DFT results

Ag4SiCS6 (Pm) by OFR2 => computed energy band gap 0.4 eV
FeSi2 (Cmce) by GLLB-SC => me* 3.90 m0
Sn2GeN (P6_3/mmc) by MACE-MPA-0 (machine-learned potential) => formation energy per atom 0.4 eV per atom
Cu2TiS3 (Cc), on the lattice of Cu2SnS3 by PBEsol => computed energy band gap 0.6 eV
HgLiRbKF6 (P4_2/mmc) by SevenNet-0 (machine-learned potential) => largest normal-mode wavenumber at the simulation cell's Brillouin-zone center 377.3 cm-1, energy difference ΔE with respect to the F-43m ordered configuration -1.003 meV atom⁻¹
PtHf3Te8 (P-3m1) by TM => electronic DOS in a window of about ±0.4 eV centered on the Fermi energy 0.276 states/eV per atom
Ag3BiSe4 (I-42m) by PET-OMat-S (machine-learned potential) (remark: without LO-TO splitting) => highest Γ-point phonon frequency 164 cm-1
IrPt4Ag3 (P3m1) by PBEsol => electronic DOS in a window of about ±0.2 eV centered on the Fermi energy 1.219 states/eV per atom, spin polarisation in the vicinity of the Fermi level 0.96 %, max. atomic spin moment ms 0.118 μ_B
KTlO (C2/m), -3.6% uniaxial strain along [010] by PBEsol => lowest zone-center optical phonon frequency (negative if imaginary) 51.12 cm-1, one-third of the trace of the high-frequency dielectric tensor 5.250, long-wavelength index of refraction (isotropic average) 2.291
EuCu4P3 (P4/mmm) by HSE06 => cell volume per atom 15 Å^3/atom; vs expt.: volume 15.31 Å³/atom (293 K, diffraction)
TiZr2S2Se4 (P3m1) by rev-vdW-DF2 => formation energy per atom -1.4 eV per atom
Pt5Ni3 (Cmmm), spins ferromagnetic by BLYP (remark: doubtful: it includes the strain energy of another functional's geometry) => formation energy per atom 0.0 eV per atom
MnTiO4 (P2_1/c) by optB88-vdW => net magnetization 0.0 μB/atom
Pt5ScP (P4/mmm) by MACE-MPA-0 (machine-learned potential) => formation energy per atom -0.8 eV per atom
Al4Ni (P3_121) by SevenNet-l3i5 (machine-learned potential) => formation energy per atom -0.3 eV per atom
Cu2PtMn (P4/mmm) by r2SCAN => net magnetization 1.2 μB/atom
Fe5InS8 (C2/m) by PBEsol => ρ 5.257 g cm⁻³, mean nearest-neighbor separation 2.270 angstrom, cell length a 16.45 angstrom, b-axis lattice constant 3.290 angstrom, cell length c 7.811 angstrom, lattice angle β of the conventional cell 103.6 deg
SnClI3 (P6_3mc) by B1WC => computed smallest direct gap 2.733 eV
BiLa (P4/mmm) by WC => cell volume per atom 31 Å^3/atom
TaLiO2 (P6_3/mmc) by vdW-DF-C09 => C33 270.4 GPa, C44 84.73 GPa, Poisson's ratio νH in the Hill approximation 0.209, vL (polycrystal) 6.032 km/s, polycrystalline transverse sound velocity 3.657 km/s, θD^el 568.2 K
Y2ZnGeN4 (I-42m) by evGW0@PBEsol => computed energy band gap 1.5 eV
As4Al2NSb5 (Pm), on the lattice of In4Al2NSb5 by r2SCAN => electronic DOS in a window of about ±0.4 eV centered on the Fermi energy 0.350 states/eV per atom
ErSeI (Pmmn) by rVV10 (remark: not the ground state) => maximum first-shell bond length around iodine 3.052 angstrom
Al2In3N4As (Imm2), +1.6% biaxial strain in the (001) plane by SCAN => electronic DOS in a window of about ±0.2 eV centered on the Fermi energy 0.081 states/eV per atom
Fe2Mn3Pt (P-3m1), -3.6% biaxial strain in the (0001) plane by PBEsol => electronic DOS in a window of about ±0.2 eV centered on the Fermi energy 0.904 states/eV per atom, spin polarisation in the vicinity of the Fermi level 66.10 %, max. atomic spin moment ms 2.503 μ_B, average in-plane normal stress (+ tensile, − compressive) -18.79 GPa
NiBaTe2O8 (R-3) by PBEsol => max. atomic spin moment ms 1.468 μ_B, optical transition energy (median) 3.772 eV
MnAu5 (Amm2) by PET-OMat-S (machine-learned potential) => formation energy per atom -0.1 eV per atom
Fe5VS8 (Pm) by r2SCAN => cell length a 8.714 angstrom, b-axis lattice constant 3.219 angstrom, cell length c 8.796 angstrom, ρ 4.489 g cm⁻³, mean nearest-neighbor separation 2.198 angstrom, lattice angle β of the conventional cell 118.4 deg
TaPt7 (C2/m) by SevenNet-l3i5 (machine-learned potential) => formation energy per atom -0.4 eV per atom
GaAlLi2SSe3 (P1) by HSE06+BSE => n at 589 nm including e–h interaction 2.523
InAt (Fm-3m) by LAK => me* 0.25 m0
NbZr3CN2 (Imm2) by PET-OMat-S (machine-learned potential) => lowest zone-center optical phonon frequency (negative if imaginary) 178.6 cm-1